Formula & Symmetry & Case & Functional & Remark & Result & expt. \\
\hline
ZrSe$_2$ & No. 164 & under uniaxial strain of -1% in the [1$\bar{1}$00] direction & MACE-MPA-0+D3(BJ) (machine-learned potential) & - & lowest zone-center optical phonon frequency (negative if imaginary) 133.3 cm^-1 & - \\
RuNiAl$_2$ & No. 123 & under uniaxial strain of -1.5% in the [100] direction & PBEsol & - & c 5.695 Å; density ρ 7.127 g/cm³; mean nearest-neighbour (NN) spacing 2.528 Å; shortest bond length from Ni to its first coordination sphere 2.526 Å; distance from Ni to its farthest first-shell neighbor 2.988 Å; average lateral strain 0.459 % & - \\
ZrS$_2$ & - & 2D slab & PET-OMat-S (machine-learned potential) & - & average in-plane Young's modulus of the sheet 69.46 N/m & - \\
ordered Ge$_{0.875}$Sn$_{0.125}$ & No. 156 & under biaxial strain of +3% in the (0001) plane, other dimensions fixed & PBEsol & - & mean nearest-neighbour (NN) spacing 2.522 Å; shortest bond length from Ge to its first coordination sphere 2.484 Å; distance from Ge to its farthest first-shell neighbor 2.662 Å & - \\
Ag$_2$ZnC$_4$N$_4$S$_4$ & No. 15 & under uniaxial strain of -0.75% in the [100] direction & PBEsol & - & calculated E$_g$ 3.00 eV & - \\
Cd2Bi & P63/mmc & at 6 GPa & PBE & - & atomic volume 24.4 Å³/atom & - \\
PdCo2Ni & P21/m & - & PBEsol & - & atomic volume 11.6 Å³/atom & - \\
Si & - & - & PBE & - & atomic volume 20.4 Å³/atom & volume = 20.02 Å³/atom (diffraction) \\
SnHf$_2$SiO$_8$ & No. 6 & - & PBEsol & - & ΔE$_f$ -2.87 eV per atom & - \\
BaSrHfTiO$_6$ & No. 25 & - & B3LYP & - & calculated direct gap E$_g$,dir 4.535 eV & - \\
cubic KTaO$_3$ & - & -1% biaxial strain parallel to (001) & r2SCAN & - & lowest zone-center optical phonon frequency (negative if imaginary) -89.41 cm^-1 & - \\
WAl$_4$ & No. 8 & -1% biaxial strain parallel to (010) & PBE & - & lattice parameter a 5.226 Å; b 17.92 Å; c 5.190 Å; density ρ 6.073 g/cm³; mean nearest-neighbour (NN) spacing 2.616 Å; shortest bond length from W to its first coordination sphere 2.541 Å & unstrained WAl4 (Cm): density = 6.04 g/cm³ (X-ray) \\
Ga$_2$AlPAs$_2$ & No. 44 & - & BLYP+D3 & - & directional harmonic mean hole mass ⟨1/m$_h$*⟩⁻¹ 0.156 m₀ & - \\
AlCo & No. 129 & - & LDA & - & net spin moment 0.40 Bohr magnetons per atom & - \\
ZrSi$_3$O$_8$ & No. 143 & under uniaxial strain of -0.8% in the [0001] direction & PET-OMAD-S (machine-learned potential) & - & atomic volume 18.5 Å³/atom & - \\
ordered Ta$_{0.5}$Nb$_{0.5}$O$_2$ & No. 47 & - & PBEsol & - & atomic volume 11.6 Å³/atom & - \\
ordered AlAs$_{0.25}$P$_{0.75}$ & No. 215 & under biaxial strain of +1.5% in the (111) plane, other dimensions fixed & PBE & without LO-TO splitting & highest optical phonon frequency at Γ 403 cm^-1 & - \\
Mo$_3$NbS$_4$Se$_4$ & No. 156 & - & GFN1-xTB (tight binding) & doubtful: it relaxed to a cell whose proportions differ from the given one's by over 8% & average DOS within approximately ±0.4 eV of the Fermi level 0.300 states/eV per atom & - \\
CuInBi & No. 107 & - & rev-vdW-DF2 & - & atomic volume 23.1 Å³/atom & - \\
BeCl$_2$ & No. 164 & under uniaxial strain of -0.8% in the [1$\bar{1}$00] direction & r2SCAN+rVV10 & - & calculated E$_g$ 6.38 eV & - \\
SiO$_2$ & No. 141 & under uniaxial strain of -0.8% in the [100] direction & PBE & - & E(ε) − E(0) 0.782 meV per atom; stress along the uniaxial loading direction (positive for tension) -3.217 GPa & - \\
TlCl & No. 225 & - & LDA & - & calculated E$_g$ 2.30 eV & TlCl (Pm-3m): band gap = 3.2 eV (single crystal, luminescence excitation spectra) \\
NbRu$_3$O$_8$ & No. 65 & pressure: 2 GPa & PET-OMat-S (machine-learned potential) & - & atomic volume 11.0 Å³/atom & - \\
Ge$_2$CO$_2$ & No. 119 & under biaxial strain of -3% in the (001) plane, other dimensions fixed & PBE+D3(BJ) & - & mean nearest-neighbour (NN) spacing 1.824 Å; shortest bond length from O to its first coordination sphere 1.801 Å; distance from O to its farthest first-shell neighbor 1.801 Å & - \\
PbHg$_2$SeTe$_2$ & No. 44 & - & LDA & - & ΔE$_f$ -0.11 eV per atom & - \\
CaSn$_3$O$_4$ & - & 2D slab, isotropic in-plane strain of +1% & PBEsol+D3(BJ) & doubtful & E$_{vac}$ − E$_{VBM}$ 4.93 eV & - \\
ordered Mg$_{0.5}$Zn$_{0.5}$O & No. 8 & -1% biaxial strain parallel to (010) & HSE06@PBE & - & calculated direct gap E$_g$,dir 3.670 eV & Mg0.5Zn0.5O (alloy, P63mc): band gap = 4.5 eV (film) \\
BiSbCl$_6$ & - & 2D slab & PBEsol & - & E$_{vac}$ − E$_{VBM}$ 7.13 eV & - \\
ordered Hf$_{0.25}$Ti$_{0.75}$Si & No. 6 & ordered Pm structure with 30% unlike-atom pairs & PBE & - & ΔE$_f$ -0.77 eV per atom & - \\
NiTiO$_3$ & No. 161 & under biaxial strain of +2% in the (0001) plane, other dimensions fixed & r2SCAN & - & mean nearest-neighbour (NN) spacing 1.913 Å; shortest bond length from O to its first coordination sphere 1.873 Å; distance from O to its farthest first-shell neighbor 2.164 Å & - \\
ordered Sn$_{0.4}$Ge$_{0.2}$Si$_{0.4}$ & No. 44 & - & LAK & - & atomic volume 27.3 Å³/atom & - \\
ThCu2Sn2 & P4/nmm & +1% biaxial strain in the (001) plane & PBEsol & doubtful & average DOS within approximately ±0.2 eV of the Fermi level 0.342 states/eV per atom & - \\